First-principles data

crystal, symmetry, case, method, remark, result, measured
LiLuTe₂(112̄0) slab, R3̄m, film thickness 6.3 Å, mBEEF, -, valence band maximum below the vacuum level 4.79 eV, -
Cs₂CuAuCl₂Br₄, I4/mmm, -, r2SCAN, -, average volume per atom 31.6 A^3/atom, -
Cd₃SnS₄, P4/mmm, "P_S (next to 5 Cd and 1 Sn), site fraction 1/16", r²SCAN+SOC, doubtful, DOS near EF (about ±0.4 eV) 0.138 states/eV per atom, -
SiTe, Cmc2₁, "sheet, 3 monolayers", HSE06+D3, -, calculated minimum direct band gap 1.129 eV, -
LiAs, P2₁/c, -, PBEsol, -, average volume per atom 17.7 A^3/atom, volume = 18.01 Å³/atom (diffraction)
A15 V₃Ge, -, "v_Ge⁰, 32-atom supercell", PBEsol, -, DOS near EF (about ±0.4 eV) 1.340 states/eV per atom, -
Cs3ReO4, Imm2, -, r2SCAN, -, calculated occupied-unoccupied gap 2.063 eV, -
BaAg₂Sb₂(1 1 0) slab, P4/nmm, film thickness 9.5 Å, HSE06, -, E_vac − EF 4.13 eV, -
CaCuAl, -, "(100) film, about 14 Å thick (on the ordered crystal's own axes), with Pt for the outermost Cu", r2SCAN, doubtful, DOS near EF (about ±0.2 eV) 0.513 states/eV per atom, -
LuVO₄(0 0 1) slab, P2/c, film thickness 10.1 Å, PBEsol, -, γ_surf 0.59 J/m², -
ZrS₂I₂, -, "Te_S (site 2 of 2) in a sheet, site fraction 1/12", HSE06, -, valence band maximum below the vacuum level 6.45 eV, -
FeCo₆Ni₂, -, "(001) film, approximately 10 Å thick, indexed in the ordered unit cell, with Mn on the outermost Co sites", HSE06, -, net magnetic moment μ 2.24 Bohr magnetons per atom, -
Ca₄S₃(101̄1) slab, R3̄m, film thickness 10.2 Å, LDA, doubtful: it includes the strain energy of another functional's geometry, γ_surf 1.10 J/m², -
ordered Ga₀.₅Al₀.₅Se₀.₅S₀.₅, P3̄m1, "sheet, 2 monolayers", HSE06+D3, -, calculated band gap 2.54 eV, -
ordered Mg₀.₅Cd₀.₅S₀.₅Se₀.₅, P4/mmm, -, PBEsol+D3(BJ), -, DOS near EF (about ±0.2 eV) 0.096 states/eV per atom, -
InGa₆P₇, Imm2, "V_P⁰ (site 4 of 4), 28-atom cell, chemical potentials of the pure elements", WC, doubtful: it includes the strain energy of another functional's geometry, formation energy 2.45 eV, -
Ba₃MoO₆, C2/m, "Pb_Ba (6-fold site), site fraction 1/12", HISS, -, calculated max. energy gap near EF 2.819 eV; calculated occupied-unoccupied gap 2.819 eV, -
double perovskite In₂MnNiO₆(0 1 0) slab, -, film thickness 5.3 Å, PBEsol+U, -, valence band maximum below the vacuum level 6.10 eV, -
MoAlN2, P3m1, -, SevenNet-l3i5 (machine-learned potential), -, C44 39.12 GPa; ν_VRH 0.379; polycrystalline P-wave velocity 7.405 km s⁻¹; polycrystalline transverse sound velocity 3.273 km s⁻¹; elastic-constant Debye temperature TD 486.7 K, -
Ca₃Cu₄, R3̄, -, HSEsol, -, DOS near EF (about ±0.4 eV) 0.380 states/eV per atom, -
ScAgZnAl, F4̄3m, -, LDA, doubtful: it includes the strain energy of another functional's geometry, E_f -0.39 eV/atom, -
NiAu₂In, -, "(100) film, ~8 Å slab cut parallel to {110} of the tetragonal parent structure, with Ag occupying the outermost In sites", vdW-DF-C09, -, calculated band gap 0.00 eV, -
ordered In₀.₇₅Ga₀.₂₅Se₀.₅S₀.₅, Cm, "Bi_Se (next to 1 Ga and 2 In), site fraction 1/6", TASK, -, total spin moment ms of the cell 1 Bohr magnetons; largest atomic spin magnetic moment 0.357 Bohr magnetons, -
Ru₂Co₂CuAl₅(1 1 0) slab, P4/mmm, film thickness 6.3 Å, PBEsol, -, DOS near EF (about ±0.2 eV) 0.754 states/eV per atom, -
Ba₂Au₄GaGe₃, P4̄m2, "Hᵢ⁰, 30-atom supercell", r2SCAN, "doubtful: the average over energy may be far from the value at the Fermi level itself, and can even change the other way", DOS near EF (about ±0.4 eV) 0.422 states/eV per atom, -
MgSn₇O₈, Amm2, "sheet, 2 monolayers", LDA, doubtful, valence band maximum below the vacuum level 4.46 eV, -
In4PAs3, Cm, -, HSE06, -, calculated band gap 0.60 eV, -
Ga3Al5N7As, Cm, "neutral N vacancy (site 1 of 7), 32-atom cell", r²SCAN+D4, -, DOS near EF (about ±0.4 eV) 0.094 states/eV per atom, -
thortveitite-type In₂Si₂O₇, -, "Pd_In, site fraction 1/6", vdW-DF2, doubtful: it includes the strain energy of another functional's geometry, substitution energy E_sub 3.84 eV, -
Ti6IrCo, I4/mmm, "(100) surface, 10.6 Å film", PET-OMat-S (machine-learned potential), -, γ_surf 1.66 J/m², -
La3RhAg2In3, P31m, "neutral In-on-Ag antisite, 27-atom cell, from the pure elements", SOGGA, doubtful: it includes the strain energy of another functional's geometry, formation energy -0.47 eV, -
TlAsTe₂, R3m, "As_Te⁰ (site 1 of 2), 28-atom supercell", HSE06, -, calculated max. energy gap near EF 0.624 eV; calculated occupied-unoccupied gap 0.000 eV, undoped TlAsTe2 (amorphous): optical gap = 0.62 eV (300 K)